When monoclinic Ti4MoWC4 (Pm, No. 6) (-0.75% biaxial strain in the (001) plane) is calculated with DFT-PBEsol, the lowest q = 0 optical phonon frequency ν_opt (minus sign if imaginary) is 133.6 cm-1.
When AuNiP (P4/nmm) is calculated with PET-OMat-S (machine-learned potential), the mean atomic volume is 14.7 A^3/atom.
When cubic HfTiFe4 (F-43m, No. 216) is calculated with GAM (remark: doubtful), the mean density of states in a window of roughly ±0.2 eV centred on E_F is 0.541 states/eV per atom, the spin polarization P close to the Fermi level is -8.62 % and the maximum local spin moment is 2.468 Bohr magnetons.
When Ba2PI (P-3m1) is calculated with DFT (r2SCAN), the lowest q = 0 optical phonon frequency ν_opt (minus sign if imaginary) is 47.61 cm-1.
We ran DFT-PBEsol on cubic Ni6In2N (Fm-3m, No. 225) and found that its mean atomic volume is 11.7 A^3/atom.
We ran WC on ZnTe (P6422) (+0.75% uniaxial strain along [0001]) and found that its mean atomic volume is 25.1 A^3/atom. Measurements on unstrained ZnTe (F-43m) find a volume of 28.22 Å³/atom (diffraction).
We ran DFT-PBEsol on tetragonal B2CS (I-42d, No. 122) and found that its conduction-band effective mass is 0.35 m0.
When orthorhombic In4SnPb3 (C222, No. 21) is calculated with AM05, the mean density of states in a window of roughly ±0.4 eV centred on E_F is 0.486 states/eV per atom and the mixing energy relative to InSn and InPb in the I41/amd structure is 2.417 meV/atom.
We ran PBEsol+D3 on monoclinic Rb3BAs2 (C2/c, No. 15) (+5.4% shear strain between [001] and [010]) and found that its calculated VBM–CBM gap is 1.28 eV.
We ran DFT (r2SCAN) on hexagonal Pd6Ge2S (P-62m, No. 189) and found that its mean atomic volume is 15.0 A^3/atom.
When tetragonal Ti2FeCoAl8 (I4/mmm, No. 139) is calculated with AM05, the mean atomic volume is 14.1 A^3/atom.
When rhombohedral CoRhF6 (R-3, No. 148) is calculated with BLYP (remark: doubtful: it includes the strain energy of another functional's geometry), the ΔE_f is -1.82 eV atom⁻¹.